trigonal La2YScO6 in P3m1, No. 156 by MACE-MPA-0 (machine-learned potential) => volume 14.7 Å³ per atom
orthorhombic TiSiO4 (titanium orthosilicate) in Cmmm, No. 65, +1% uniaxial strain along [001] by DFT (PBE) => volume 9.4 Å³ per atom
In3GaTe2Se2 in F222, -1% uniaxial strain along [001] by DFT (PBEsol) => volume 27.2 Å³ per atom
hexagonal Cs2ThF6 in P-62m, No. 189 by DFT (PBEsol) => volume 18.9 Å³ per atom
cubic W6PtAl in Pm-3, No. 200, +1% biaxial strain in the (001) plane by DFT (PBE) => volume 16.1 Å³ per atom
YCu6Al6 in Immm by DFT (PBE) => volume 14.7 Å³ per atom
Bi2Te3 in R-3m, +1.2% biaxial strain in the (0001) plane by GFN1-xTB (tight binding) => volume 30.4 Å³ per atom [experimental value: unstrained Bi2Te3 (R-3m): volume 33.95 Å³/atom (diffraction)]
monoclinic SnPbSi4Ge6 in Pm, No. 6, -1.5% biaxial strain in the (010) plane by PET-OMat-S (machine-learned potential) => volume 24.3 Å³ per atom
tetragonal PbSiGe2 in P-4m2, No. 115, -0.5% uniaxial strain along [110] by AM05 => volume 26.2 Å³ per atom
cubic perovskite CaVO3, at 12 GPa by DFT-LDA => volume 9.9 Å³ per atom
MgZnSc4O8 in F-43m by SevenNet-l3i5 (machine-learned potential) => volume 12.2 Å³ per atom
cubic PtIrSi in F-43m, No. 216 by DFT (r2SCAN) => volume 14.9 Å³ per atom
Li2CdSiSe4 in I-4 by MACE-MPA-0 (machine-learned potential) => volume 25.0 Å³ per atom
Cd3Hg2Te5 in R3m, at 1.5 GPa by DFT (r2SCAN) => volume 34.2 Å³ per atom
trigonal ordered Ge0.5Sn0.5Se2 in P-3m1, No. 164 by PBE+D3(BJ) => volume 23.7 Å³ per atom
TiPt3Si3Ge in Pm, -2% uniaxial strain along [010] by DFT (PBE) => volume 15.9 Å³ per atom
Au (gold) by DFT-LDA => volume 16.7 Å³ per atom [experimental value: volume 16.88 Å³/atom (293 K, diffraction)]
rhombohedral ordered ZnS0.4Se0.2Te0.4 in R3m, No. 160 by Stillinger-Weber (force field) => volume 23.9 Å³ per atom
PbHg3Se2Te2 in R3m by DFT (PBE) => volume 28.1 Å³ per atom
hexagonal ordered GaSe0.5S0.5 in P-6m2, No. 187, -2.4% uniaxial strain along [1-100] by PBE+D3(BJ) => volume 22.8 Å³ per atom
monoclinic IrNi3Si4 in Pm, No. 6 by optB86b-vdW => volume 12.8 Å³ per atom
monoclinic PdCd2Al in Pm, No. 6 by MACE-MPA-0 (machine-learned potential) => volume 19.3 Å³ per atom
3C-germanium carbide, -2% biaxial strain in the (001) plane by DFT (PBE) => volume 11.9 Å³ per atom
rhombohedral ordered Sc0.5In0.5N in R-3m, No. 166, +1.2% uniaxial strain along [1-100] by DFT (PBE) => volume 12.4 Å³ per atom
Ba2BiTaO6 in C2/m by DFT (PBEsol) => volume 15.5 Å³ per atom
tetragonal Ag2GaVTe4 in I-4, No. 82, +3% uniaxial strain along [001] by BLYP => volume 33.7 Å³ per atom
rhombohedral AuSbTe2 in R-3m, No. 166 by MACE-MPA-0 (machine-learned potential) => volume 28.1 Å³ per atom
orthorhombic Mg14ZnGa in Amm2, No. 38 by PET-OMat-S (machine-learned potential) => volume 21.7 Å³ per atom
Sc2O3 in C2/m, -2.4% uniaxial strain along [001] by DFT (r2SCAN) => volume 12.0 Å³ per atom [experimental value: unstrained Sc2O3 (Ia-3): volume 11.92 Å³/atom (diffraction)]
tetragonal Ag5FBr4 in I4/mmm, No. 139, at 3 GPa by DFT (r2SCAN) => volume 22.4 Å³ per atom
orthorhombic InB2Sb3 in Fmm2, No. 42 by DFT-LDA => volume 20.9 Å³ per atom
monoclinic ordered RbKSe1.5S1.5 in Cm, No. 8 by PBE+D3(BJ) => volume 29.8 Å³ per atom